formula & space group & system & method & remark & result & expt. \\
\hline
post-perovskite magnesium metagermanate & Cmcm, no. 63 & (100) plane strained biaxially by +1% & DFT-PBEsol & - & lowest q = 0 optical phonon frequency ν$_{opt}$ (minus sign if imaginary) 113.3 cm⁻¹; ⟨ε$_∞$⟩ 4.045; static refractive index n(0) averaged over directions 2.011 & unstrained MgGeO3 (phase not stated): refractive index = 1.755 (at 589 nm, middle principal value) \\
Be$_4$Se$_3$O & P-43m, no. 215 & - & rSCAN & - & directionally averaged hole effective mass (harmonic mean) 0.471 m₀; ΔH$_{mix}$ relative to BeSe (F-43m) and BeO (F-43m) 284.5 meV atom⁻¹ & - \\
hafnium germanate & Cmmm, no. 65 & - & DFT-r2SCAN & - & effective mass of electrons 0.37 m₀ & - \\
Ag$_2$ZnGeTe$_4$ & I-42m, no. 121 & - & rev-vdW-DF2 & - & ΔH$_f$ -0.2 eV per atom & - \\
InGaAsP & P-4m2 & +1.5% uniaxial strain along [001] & r2SCAN-L & - & average volume per atom 24 Å^3/atom & - \\
Zr$_4$Ta$_4$AgAu$_3$ & I4mm, no. 107 & - & MACE-MPA-0 (machine-learned potential) & - & ΔH$_f$ -0.3 eV per atom & - \\
TaMoN & P4/nmm, no. 129 & - & DFT-HSE06 & - & ΔH$_f$ -0.9 eV per atom & - \\
NaCrTiS$_4$ & Cm, no. 8 & at a pressure of 2.5 GPa & DFT-HSE06 & - & cell length a 13.48 Å; unit-cell edge length b 3.455 Å; unit cell dimension c 5.864 Å; mass density 3.076 g/cm3; mean nearest-neighbour distance 2.426 Å; shortest bond length from Cr to its first coordination sphere 2.387 Å & - \\
Cs$_2$Rb$_3$KAt$_6$ & Cm, no. 8 & - & DFT-PBEsol & - & directionally averaged hole effective mass (harmonic mean) 0.884 m₀; G$_{VRH}$ 4.44 GPa; isotropic Young's modulus in the Voigt–Reuss–Hill (VRH) scheme 11.58 GPa; largest normal-mode wavenumber at the simulation cell's Brillouin-zone center 98.12 cm⁻¹; ΔH$_{mix}$ relative to CsK$_2$At$_3$ (P-3m1) and CsRb$_2$At$_3$ (P-3m1) 0.760 meV atom⁻¹; VRH Poisson's ratio 0.303 & - \\
TaVSn$_2$ & I4mm, no. 107 & at a pressure of 1 GPa & MS-B86bl & - & average volume per atom 20 Å^3/atom & - \\
Cs$_3$SbF$_6$ & R3, no. 146 & - & DFT-r2SCAN & - & static k value 10 & - \\
MgTiCuZn & F-43m, no. 216 & at a pressure of 10 GPa & DFT-PBEsol & - & average volume per atom 14 Å^3/atom & - \\
RuHCl$_6$ & C2/m, no. 12 & at a pressure of 2 GPa & DFT (LDA) & - & largest local spin magnetic moment μ$_{spin}$ 1.333 μB & - \\
Y$_2$Ru$_2$Ga & Immm, no. 71 & - & vdW-DF3-opt1 & - & ΔH$_f$ -0.5 eV per atom & - \\
RbNaSe & P4/nmm, no. 129 & - & DFT-r2SCAN & without LO-TO splitting & top zone-centre optical mode 200 cm⁻¹ & - \\
Ir$_2$CdAl & P4/mmm, no. 123 & - & vdW-DF3-opt2 & - & average volume per atom 15 Å^3/atom & - \\
LaAgPt$_2$Zn$_2$ & Cccm, no. 66 & - & DFT (LDA) & doubtful: it includes the strain energy of another functional's geometry & ΔH$_f$ -0.6 eV per atom & - \\
In$_5$As$_4$Sb & I-4m2, no. 119 & - & WC & without LO-TO splitting & top zone-centre optical mode 223 cm⁻¹ & - \\
TiNiCo4 & F-43m & - & DFT-PBEsol & - & elastic stiffness coefficient c$_{44}$ 94.73 GPa; largest local spin magnetic moment μ$_{spin}$ 1.357 μB; VRH Poisson's ratio 0.311; longitudinal wave speed c$_L$ in a polycrystal 6.152 km/s; S-wave velocity of the polycrystalline material 3.223 km/s; Debye characteristic temperature from elastic data 476.9 K & - \\
barium silicofluoride & R-3m, no. 166 & - & MS0 & - & average volume per atom 13 Å^3/atom & volume = 13.08 Å³/atom (diffraction) \\
Mg2TeSe & P4/nmm & 2 + 2 superlattice & WC & doubtful: it includes the strain energy of another functional's geometry & ΔH$_f$ -1.0 eV per atom & - \\
Pb$_2$CuO$_4$ & I4/mmm, no. 139 & - & DFT-PBEsol & - & K$_0$ 135 GPa & - \\
GaCl$_2$I & C2/m, no. 12 & at a pressure of 3 GPa & optPBE-vdW & - & average volume per atom 29 Å^3/atom & - \\
BaCa$_3$P$_4$As$_4$ & Cm, no. 8 & - & DFT-PBEsol & - & average volume per atom 22 Å^3/atom & - \\